Computed values

MgBeF4 in I41/amd / DFT (r2SCAN) / V/N: 9.6 Å^3/atom
AlIrNiSi in P2_1, spin-restricted / DFT (r2SCAN) / V/N: 12.7 Å^3/atom
Cu3Mg2SbO6 in C2/m / DFT (r2SCAN) / V/N: 11.8 Å^3/atom
FeCdO3 in R-3c / r2SCAN+U / V/N: 10.7 Å^3/atom
RbF2 in I4/mmm / DFT (r2SCAN) / V/N: 19.8 Å^3/atom
UTa4Si3 in I4/mcm / DFT-PBE / V/N: 17.4 Å^3/atom
MnH2 in P-3m1 / r2SCAN+rVV10 / V/N: 8.3 Å^3/atom
Ru4UThY2 in I-42m / DFT-PBE / V/N: 20.4 Å^3/atom
MnK2F6 in Fm-3m / DFT-PBE / V/N: 16.3 Å^3/atom
MoGdC2 in P6_3/mmc / DFT (r2SCAN) / V/N: 13.2 Å^3/atom
Nb3Rh in Pm-3n / DFT-PBE / V/N: 17.2 Å^3/atom; vs expt.: volume 16.73 Å³/atom (diffraction)
ZrRb2Br6 in I4/m / r2SCAN+rVV10 / V/N: 33.1 Å^3/atom
Lu4La2O9 in C2/m / DFT-PBE / V/N: 14.6 Å^3/atom
Al2AgRbSe4 in P2 / r2SCAN+rVV10 / V/N: 30.4 Å^3/atom
manganotapiolite (Ta2MnO6) / r2SCAN+U / V/N: 11.8 Å^3/atom; vs expt.: Ta2MnO6 (Pbcn): volume 11.71 Å³/atom (diffraction)
UGe2 in P2_1/m / DFT (r2SCAN) / V/N: 21.7 Å^3/atom
BeMnZr in Imma / r2SCAN+rVV10 / V/N: 15.0 Å^3/atom
TiNa3Sb2 in Ibam / DFT (r2SCAN) / V/N: 28.9 Å^3/atom
TiAuCsTeSe2 in Cmcm / r2SCAN+rVV10 / V/N: 28.4 Å^3/atom
TeS7Cl2 in Cm / r2SCAN+D4 / V/N: 30.4 Å^3/atom; vs expt.: TeS7Cl2 (Pnma): volume 26.49 Å³/atom (diffraction)
K11Nb11V6O48 in P-3m1 / r2SCAN+rVV10 / V/N: 14.2 Å^3/atom
FeO2H in I4_1md / DFT (r2SCAN) / V/N: 9.8 Å^3/atom; vs expt.: FeO2H (Cmc21): volume 9.32 Å³/atom (diffraction)
Fe4TiCaP4 in P4/mmm / r2SCAN+rVV10 / V/N: 12.8 Å^3/atom
ilmenite-type LiAsO3 / DFT-PBE / V/N: 10.0 Å^3/atom; vs expt.: volume 9.48 Å³/atom (diffraction)